First-principles data

compound  symmetry  case  method  result  observed
Y2Co12P7  P-6  -  DFT-r2SCAN  volumetric mass density 7.34 g/cm³; energy relative to competing phases -1 meV per atom; E_coh per atom 4.95 eV/atom; DOS at EF 0.33 per eV per atom  -
B2N2Se  No. 4  -  DFT-r2SCAN  rigidity modulus 50 GPa; Young modulus 123 GPa  -
Al2HfTe5  C2/m  -  r2SCAN+rVV10  heat of formation -0.7 eV/atom  -
CsCr3H10  No. 12  -  DFT-r2SCAN  heat of formation 0.0 eV/atom  -
LaBi2ScO6  No. 4  -  r2SCAN+rVV10  heat of formation -2.6 eV/atom  -
NaAg2Cu2Fe5Se10  No. 16  -  DFT-r2SCAN  maximum local magnetic moment 3.34 Bohr magnetons; spontaneous magnetization 0.00 T; E(lowest non-FM order) − E(FM) -447 meV per magnetic atom  -
Ti7VRu16Ge8  No. 225  -  DFT-r2SCAN  volumetric mass density 9.77 g/cm³; energy relative to competing phases 0 meV per atom; E_coh per atom 6.01 eV/atom; DOS at EF 0.03 per eV per atom  -
CoFeVO5  No. 62  -  r2SCAN+U  heat of formation -1.9 eV/atom  -
V3O5  No. 2  -  r2SCAN+U fit to orders, Monte Carlo  TC (energy-mapping method) 135 K  -
CuPt3CrS5  No. 2  -  r2SCAN+rVV10  calculated band gap Eg 0.0 eV  -
Ca3RuInP4  Cmc21  -  DFT-r2SCAN  volumetric mass density 3.78 g/cm³; energy relative to competing phases 77 meV per atom; E_coh per atom 4.17 eV/atom; DOS at EF 0.15 per eV per atom  -
MgAl2Se4  R-3m  -  a fit to the RPA's screening (on r2SCAN's bands)  screening parameter 1.18 Å⁻¹  -
Ba5Tc6O18  No. 187  -  DFT-r2SCAN  volumetric mass density 6.53 g/cm³; energy relative to competing phases 38 meV per atom; E_coh per atom 5.68 eV/atom; DOS at EF 0.15 per eV per atom  -
ramsdellite MnO2  No. 62  -  r2SCAN+U  rigidity modulus 83 GPa; Young modulus 211 GPa  -
Ti7Mn8ZnH2  Cmmm  double counting: fixed, bands: r2scan, kelvin: 600  r2SCAN+DMFT at 600 K with a fixed double counting, paramagnetic  calculated paramagnetic-phase band gap from dynamical mean-field theory 0.0 eV; maximum persistent local magnetic moment along one axis in the paramagnetic state (DMFT) 0.87 Bohr magnetons; largest DMFT instantaneous on-site magnetic moment (z component) 2.14 Bohr magnetons  -
Ba2NiAlN3  P21/c  -  DFT-r2SCAN  heat of formation -0.9 eV/atom  -
CrRuO4  I41md  -  r2SCANh  volume per atom 10 Å3/atom  -
Y2BiNiO6  No. 4  -  r2SCAN+U+rVV10  maximum local magnetic moment 1.68 Bohr magnetons; spontaneous magnetization 0.00 T; E(lowest non-FM order) − E(FM) -2 meV per magnetic atom  -
Pb2InGaTe5  No. 8  -  r2SCAN+rVV10  magnetic moment per atom 0.0 Bohr magnetons per atom  -
Ga6Se  No. 63  -  DFT-r2SCAN  heat of formation -0.1 eV/atom  -
SrC2  No. 3  -  DFT-PBEsol  volume per atom 17 Å3/atom  SrC2 (I4/mmm): volume = 19.09 Å³/atom (diffraction)
2H-SnS2  No. 164  -  r2SCAN+rVV10  E_exf per unit area 16.1 meV Å⁻²  -
CsBaBi  No. 62  -  r2SCAN+rVV10  bulk modulus B0 17 GPa  -
LiBC2O6  No. 5  -  an optimally tuned hybrid  calculated band gap Eg 10.5 eV  -
Co4NiIr5  No. 38  -  DFT-r2SCAN  volume per atom 13 Å3/atom  -
Bi2NiS4  No. 166  -  r2SCAN+rVV10  magnetic moment per atom 0.0 Bohr magnetons per atom  -
Mo4C  P-3m1  -  DFT-r2SCAN  volumetric mass density 9.44 g/cm³; energy relative to competing phases 295 meV per atom; E_coh per atom 5.81 eV/atom; DOS at EF 0.78 per eV per atom  -
Ag2ZnRuO4  No. 2  -  DFT-r2SCAN  heat of formation -0.9 eV/atom  -
BaSrCu2S3  No. 11  -  DFT-r2SCAN  volume per atom 22 Å3/atom  -
Cu2Se  No. 92  -  r2SCAN+rVV10  volume per atom 16 Å3/atom  Cu2Se (F-43m): volume = 16.60 Å³/atom (diffraction)
KLaReTcO6  No. 12  -  DFT-HSE06  heat of formation -2.1 eV/atom  -
BNO4  No. 14  -  diffusion Monte Carlo on cohesion (with LDA's fixed nodes)  DMC cohesive energy 4.65 eV/atom  -